Formula	Symmetry	System	Method	Remark	Result	observed
ordered Ge1.5Sn1.5N4	Pm, No. 6	-	PBEsol	-	effective mass of electrons 0.16 mₑ	-
ordered Hf0.5Ti0.5S2	Cmmm, No. 65	ε_biax = +3% in the (001) plane	PET-OMAD-S (machine-learned potential)	-	strain energy 15.81 meV atom⁻¹; half-trace of the in-plane stress tensor (compression negative) 3.973 GPa	-
Pt5TlPb	P4/mmm, No. 123	-	PET-MAD-S 1.6 (machine-learned potential)	-	bulk modulus 145 GPa	-
ZrTa4C5	R-3m, No. 166	-	PBEsol	-	mean density of states in a window of roughly ±0.2 eV centred on EF 0.280 states/eV per atom	-
Sn2GePb5	Pmm2, No. 25	-	PET-OMAD-S (machine-learned potential)	-	wavenumber of the lowest-lying optical phonon at the Brillouin zone centre (negative if imaginary) 14.28 cm-1	-
Ti5Al2C3	R-3m, No. 166	-1% strain applied along the [0001] axis	PBE	-	mean density of states in a window of roughly ±0.2 eV centred on EF 0.314 states/eV per atom; strain energy 1.090 meV atom⁻¹; uniaxial stress (+ tensile, − compressive) -2.692 GPa	-
ordered K0.5Li0.5Ta0.5Nb0.5O3	R3, No. 146	-	LDA	-	formation enthalpy -2.89 eV atom⁻¹	-
BAlAsBi	P3m1	on the lattice of BAlAsSb	LDA	without LO-TO splitting	ω_max(Γ) 513 cm-1	-
CrMn3Ge4	R3, No. 146	-3.6% strain applied along the [0001] axis	PBE	-	unit-cell parameter a 6.818 Å; cell parameter along the c axis 7.959 Å; mass density 7.889 g/cm3; avg. NN distance rNN 2.417 Å; minimum distance from Cr to its nearest neighbors 2.379 Å; longest center-to-vertex distance in the Cr coordination polyhedron 2.902 Å	-
cubic spinel ZnAl2S4	-	-	PET-OMat-S (machine-learned potential)	-	mean atomic volume 18.3 Å³ per atom	volume 17.88 Å³/atom (diffraction)
MgHgH3F	Amm2, No. 38	-	PW91	-	mean atomic volume 12.2 Å³ per atom	-
RbTlNiO2	Cccm, No. 66	-	PBE+U	-	formation enthalpy -0.92 eV atom⁻¹	-